{"formula": "SnHfCu4O8", "sg": "P2/m", "xc": "GGA-PBE", "density [g cm⁻³]": 6.842, "mean distance to the closest neighbouring atom [Å]": 1.982, "unit-cell parameter a [Å]": 5.204, "b-axis lattice constant [Å]": 3.107, "unit-cell parameter c [Å]": 10.25, "lattice angle β of the conventional cell [degrees]": 95.87}
{"formula": "CdH2O2", "sg": "P-3m1", "case": "+4.5% uniaxial strain parallel to [11-20]", "xc": "GW (G₀W₀@PBE)", "theoretical smallest valence-to-conduction band gap at the same k-point [eV]": 3.798}
{"formula": "Zr4SSe6Te", "sg": "P3m1", "xc": "rev-vdW-DF2", "electronic DOS in a window of about ±0.4 eV centered on the Fermi energy [states/eV per atom]": 0.178}
{"formula": "Mn2CaSb2", "sg": "P-3m1", "case": "2 GPa", "xc": "GGA-PBEsol", "net magnetization [μB/atom]": 0.0}
{"formula": "TiZrBa2O6", "sg": "P4/mmm", "case": "-0.8% uniaxial strain parallel to [001]", "xc": "PET-OMAD-S (machine-learned potential)", "E_strained − E_unstrained [meV atom⁻¹]": 0.730, "longitudinal stress in uniaxial tension (+) or compression (−) [GPa]": -2.161}
{"formula": "RuLiN", "sg": "P6_3mc", "xc": "GGA-PBE", "remark": "doubtful", "static dielectric constant κ": 30}
{"formula": "SiO2", "sg": "I-4m2", "case": "under biaxial strain of +1.5% in the (100) plane", "xc": "HSE06@PBE", "theoretical smallest valence-to-conduction band gap at the same k-point [eV]": 7.464, "measured": "unstrained SiO2 (P42/mnm): optical gap = 8.75 eV (single crystal, 290 K, optical absorption threshold)"}
{"formula": "Cd5MgS6", "sg": "P31m", "case": "+3% uniaxial strain parallel to [0001]", "xc": "GGA-PBEsol", "m_e* [m0]": 0.15}
{"formula": "Co3Ge2Se2", "sg": "R-3m", "case": "-2.4% uniaxial strain along [0001]", "xc": "GGA-PBEsol", "volume [Å^3/atom]": 14}
{"formula": "InYN2", "sg": "P3m1", "xc": "GGA-PBE", "C33 [GPa]": 119.1, "C44 [GPa]": 41.36, "ν_VRH": 0.344, "longitudinal sound speed in the polycrystalline material [km/s]": 5.350, "polycrystalline transverse sound velocity [km/s]": 2.606, "Debye characteristic temperature from elastic data [K]": 338.0}
{"formula": "Ir3CoGe2Si2", "sg": "P4mm", "xc": "GGA-PBEsol", "net magnetization [μB/atom]": 0.1}
{"formula": "CoBiS3", "sg": "P4mm", "case": "-2% uniaxial strain parallel to [001]", "xc": "LDA", "remark": "doubtful", "E_strained − E_unstrained [meV atom⁻¹]": 1.146}
{"formula": "CuAl2-type Pb2Au", "xc": "GGA-PBEsol", "volume [Å^3/atom]": 25, "measured": "volume = 25.13 Å³/atom (diffraction)"}
{"formula": "YLa3O6", "sg": "P3m1", "xc": "SevenNet-0 (machine-learned potential)", "enthalpy of formation [eV atom⁻¹]": -3.5}
{"formula": "Ga3AgLa", "sg": "I-4m2", "xc": "LDA", "electronic DOS in a window of about ±0.2 eV centered on the Fermi energy [states/eV per atom]": 0.263}
{"formula": "Sn2GeMgO4", "case": "2D slab, uniaxial strain ε_xx = +1.6%, x ∥ shortest lattice vector", "xc": "r2SCAN+rVV10", "m_e* [m0]": 1.50}
{"formula": "Hf3ZrSi4", "sg": "Pm", "xc": "PET-MAD-S 1.6 (machine-learned potential)", "lowest optical-branch frequency at the BZ center (negative for an imaginary mode) [cm-1]": 108.8}
{"formula": "AgBiO2", "sg": "P63/mmc", "xc": "GGA-PBE", "remark": "doubtful: it includes the strain energy of another functional's geometry", "enthalpy of formation [eV atom⁻¹]": -0.7}
{"formula": "cubic perovskite PbKBr3", "sg": "Pm-3m", "xc": "GGA-PBEsol", "directionally averaged hole effective mass (harmonic mean) [m0]": 0.132, "G_H [GPa]": 7.69, "isotropic Young's modulus in the Voigt–Reuss–Hill (VRH) scheme [GPa]": 20.62, "C11 [GPa]": 52.69, "C12 [GPa]": 5.93}
{"formula": "Pt4GeSi3", "sg": "Pm", "xc": "GGA-PBE", "electronic DOS in a window of about ±0.2 eV centered on the Fermi energy [states/eV per atom]": 0.234}
{"formula": "cubic perovskite PbCsBr3", "case": "+2.4% uniaxial strain parallel to [110]", "xc": "GGA-PBEsol", "m_e* [m0]": 0.20}
{"formula": "KCdCl3", "sg": "Pm-3m", "xc": "LAK", "enthalpy of formation [eV atom⁻¹]": -1.8, "measured": "KCdCl3 (Pnma): formation enthalpy = -844.7 kJ/mol (298 K, quoted from Glushko's handbook)"}
{"formula": "MgCdSTe", "sg": "R3m", "xc": "GGA-PBE", "unit-cell parameter a [Å]": 4.349, "unit-cell parameter c [Å]": 21.57, "density [g cm⁻³]": 4.179, "mean distance to the closest neighbouring atom [Å]": 2.627, "smallest first-neighbour distance of sulfur [Å]": 2.572, "d_max from S to its first coordination shell [Å]": 2.578}
{"formula": "MoWS4", "sg": "P-6m2", "xc": "r2SCAN+rVV10", "volume [Å^3/atom]": 18}
{"formula": "Sn4GeSi7", "sg": "Cm", "xc": "PET-OMat-S (machine-learned potential)", "lowest optical-branch frequency at the BZ center (negative for an imaginary mode) [cm-1]": 34.86}
{"formula": "Mn2CrTe3", "sg": "C2/m", "xc": "GGA-PBEsol", "electronic DOS in a window of about ±0.4 eV centered on the Fermi energy [states/eV per atom]": 0.594, "spin polarization around the Fermi energy [%]": -40.03, "maximum local spin moment [μB]": 3.692}
{"formula": "Fe3WSr4O12", "sg": "P4/mmm", "xc": "MS2", "electronic DOS in a window of about ±0.4 eV centered on the Fermi energy [states/eV per atom]": 0.278, "spin polarization around the Fermi energy [%]": -87.08, "maximum local spin moment [μB]": 1.232}
{"formula": "ZnSn4S5", "sg": "I4/mmm", "xc": "BLYP", "lowest optical-branch frequency at the BZ center (negative for an imaginary mode) [cm-1]": -153.3}
{"formula": "Sn2Mg2As3", "sg": "R3m", "case": "under biaxial strain of -2% in the (10-10) plane", "xc": "GGA-PBE", "unit-cell parameter a [Å]": 4.081, "unit-cell parameter c [Å]": 34.66, "density [g cm⁻³]": 5.183, "mean distance to the closest neighbouring atom [Å]": 2.730, "smallest first-neighbour distance of magnesium [Å]": 2.636, "d_max from Mg to its first coordination shell [Å]": 2.944}
{"formula": "Ni3Sn2Sb2", "sg": "Cm", "case": "-1.6% biaxial strain in the (001) plane", "xc": "GGA-PBEsol", "volume [Å^3/atom]": 17}
{"formula": "CuRu", "sg": "Pm-3m", "xc": "GGA-PBEsol", "electronic DOS in a window of about ±0.2 eV centered on the Fermi energy [states/eV per atom]": 1.169, "average Fermi velocity [10⁵ m/s]": 3.982, "G_H [GPa]": 73.10, "isotropic Young's modulus in the Voigt–Reuss–Hill (VRH) scheme [GPa]": 199.6, "C11 [GPa]": 263.5, "C12 [GPa]": 239.3}
{"formula": "Al3Ni2", "sg": "R-3m", "case": "-1% uniaxial strain along [0001]", "xc": "r²SCAN", "electronic DOS in a window of about ±0.2 eV centered on the Fermi energy [states/eV per atom]": 0.597}